C5H4CdN10 (P-1): calculated and measured properties

Volume. Calculations give 11.11 Å³/atom with r²SCAN+rVV10. Measurements give 11.78 Å³/atom (298 K, diffraction).